First-principles data

Bi₄Sn (I4/mmm)
functional: PBE+D3
cell volume per atom: 31.1 Å³ per atom

Li₂CuS₂ (P4̄m2), P-4m2 order with 33% unlike pairs
functional: PBE
cell volume per atom: 16.6 Å³ per atom

Mo2SeTe3 (P21/m)
functional: optB88-vdW
cell volume per atom: 26.2 Å³ per atom

B2 YZn (Pm-3m), -1% biaxial strain in the (111) plane
functional: r²SCAN
cell volume per atom: 22.3 Å³ per atom
observed: unstrained YZn (Pm-3m): volume = 22.90 Å³/atom (diffraction)

AuAg₂Pd₂ (Aea2)
functional: PET-OMAD-S (machine-learned potential)
cell volume per atom: 17.6 Å³ per atom

V₂FeAu (P4/mmm)
functional: PBEsol
cell volume per atom: 13.4 Å³ per atom

InTe (Fm3̄m), at 4 GPa
functional: PBEsol+D3
cell volume per atom: 26.7 Å³ per atom
observed: InTe (Fm-3m) at ambient pressure: volume = 29.22 Å³/atom (diffraction)

SnSi₃CGe₃ (Cm), +1.5% biaxial strain in the (010) plane
functional: GFN1-xTB (tight binding)
cell volume per atom: 20.7 Å³ per atom

Al₂SeS (P6̄m2)
functional: LDA
cell volume per atom: 22.7 Å³ per atom

TaWN₂ (P4/mmm)
functional: MACE-MPA-0 (machine-learned potential)
cell volume per atom: 10.7 Å³ per atom

Cs₂Sn₂Cl₃Br₃ (P4mm), -0.8% biaxial strain in the (110) plane
functional: PET-OMAD-S+D3(BJ) (machine-learned potential)
cell volume per atom: 34.1 Å³ per atom

HfZr₂TiO₈ (Pmm2), at 6 GPa
functional: LDA
cell volume per atom: 10.0 Å³ per atom

Zn3CdS3Se (Amm2)
functional: LDA
cell volume per atom: 20.8 Å³ per atom

PdNi (R3̄m)
functional: SevenNet-0 (machine-learned potential)
cell volume per atom: 13.4 Å³ per atom

LaAlGe (I4₁md), +0.75% uniaxial strain along [110]
functional: PBE
cell volume per atom: 23.9 Å³ per atom
observed: unstrained LaAlGe (I41md): volume = 23.23 Å³/atom (diffraction)

B1 YSe, at 1.5 GPa
functional: PBE
cell volume per atom: 23.6 Å³ per atom
observed: YSe (Fm-3m) at ambient pressure: volume = 23.19 Å³/atom (diffraction)

Ca₂CuO₃ (Immm)
functional: PBEsol
cell volume per atom: 12.3 Å³ per atom
observed: volume = 12.56 Å³/atom (diffraction)

InNbO₄ (P2/c)
functional: PET-OMat-S+D3(BJ) (machine-learned potential)
cell volume per atom: 12.4 Å³ per atom
observed: volume = 11.96 Å³/atom (diffraction)

Mn₂Ni₄CdSi (R3̄m)
functional: SevenNet-l3i5 (machine-learned potential)
cell volume per atom: 12.6 Å³ per atom

Ba₃Mg₂Bi₃ (P4̄m2), at 4.5 GPa
functional: PBE
cell volume per atom: 33.5 Å³ per atom

CdZn₃S₂Se₂ (P3m1), -3.6% biaxial strain in the (0001) plane
functional: PBE
cell volume per atom: 22.1 Å³ per atom

MgCdInGa3O8 (R3m)
functional: PBEsol
cell volume per atom: 11.5 Å³ per atom

TaPtTe₄ (P2/m)
functional: optB88-vdW
cell volume per atom: 29.2 Å³ per atom

LaCo₂B₂ (I4/mmm), +1.6% biaxial strain in the (001) plane
functional: LDA
cell volume per atom: 12.9 Å³ per atom

Cs₂NaYCl₆ (Fm3̄m)
functional: PBEsol
cell volume per atom: 30.3 Å³ per atom
observed: volume = 30.97 Å³/atom (diffraction)

Ba₂ZrPbO₆ (P4/mmm)
functional: PBEsol
cell volume per atom: 15.1 Å³ per atom

AsTaTe₄ (Cmmm)
functional: PBE
cell volume per atom: 31.2 Å³ per atom

RuNi₃Si₈ (Cmmm)
functional: PET-OMat-S (machine-learned potential)
cell volume per atom: 13.8 Å³ per atom

KLaTi₂O₆ (Pmm2)
functional: PET-MAD-S 1.6 (machine-learned potential)
cell volume per atom: 11.9 Å³ per atom

NbRuN2 (P-6), at 3 GPa
functional: PBEsol
cell volume per atom: 10.7 Å³ per atom

ZnHgTe2 (P-4m2), +1% biaxial strain in the (001) plane
functional: PBEsol
cell volume per atom: 31.4 Å³ per atom

CdZnSi (P6̄m2), at 8 GPa
functional: PBEsol
cell volume per atom: 16.7 Å³ per atom